Simulation summary

formula  space group  case  method  remark  result  expt.
CsAg2RhF6  #148  -  r2SCAN+rVV10+SOC  -  mean atomic volume 17.1 Å³ per atom  -
corundum-type Ti2O3  R-3c  -  HSE06 hybrid DFT  -  mean atomic volume 10.3 Å³ per atom  volume 10.44 Å³/atom (diffraction)
BaMg2CdGa  #107  -  rev-vdW-DF2  -  DOS within ~0.2 eV of E_F 0.589 states/eV per atom  -
Ca2PI  #166  -  PET-OMAD-S (machine-learned potential)  -  mean atomic volume 28.5 Å³ per atom  volume 29.75 Å³/atom (diffraction)
YNiAgZn  R3m  -  vdW-DF-C09  -  mean atomic volume 17.7 Å³ per atom  -
NbMoCo2  #65  -  DFT (PBEsol)  -  lowest Γ-point phonon frequency excluding acoustic modes (imaginary reported as negative) 64.35 cm-1; electron-phonon interaction constant lambda 0.641; electron MFP at 300 K 4.809 nm  -
Ti4Ni4In2SbAs  I-4  -  r2SCAN+rVV10  -  ΔE_f -0.58 eV per atom  -
MnFe2  Cmcm  -2.4% biaxial strain in the (100) plane  DFT (PBEsol)  -  lowest Γ-point phonon frequency excluding acoustic modes (imaginary reported as negative) 179.6 cm-1  -
Mg2ZnCdPt2O8  #44  -  HSE06 hybrid DFT  -  theoretical minimum direct band gap 2.707 eV  -
CoNiZnSi  #216  -  DFT-LDA  doubtful  magnetic moment 0.00 μ_B/atom  -
CsRbTeF6  #143  (0001) biaxial strain, ε = -1%  vdW-DF3-opt1  doubtful: it relaxed to a cell whose proportions differ from the given one's by over 8%  E_strained − E_unstrained 0.222 meV atom⁻¹; average in-plane stress (tensile positive) -0.271 GPa  -
CaAuAs  Amm2  -  AM05  -  mean atomic volume 22.3 Å³ per atom  -
InGeCrF6  #143  uniaxial strain ∥ [11-20]: +0.75%  r2SCAN+rVV10  doubtful  E_strained − E_unstrained 0.141 meV atom⁻¹; σ (uniaxial, tension positive) 0.389 GPa  -
MgYAu2Hg2  #164  -  r2SCAN meta-GGA  -  ΔE_f -0.50 eV per atom  -
YScIn6  P4/mmm  -  MACE-MPA-0 (machine-learned potential)  -  bulk modulus 54 GPa  -
AgGaGeO4  I-4  -  DFT (PBEsol)  -  ΔE_f -1.39 eV per atom  -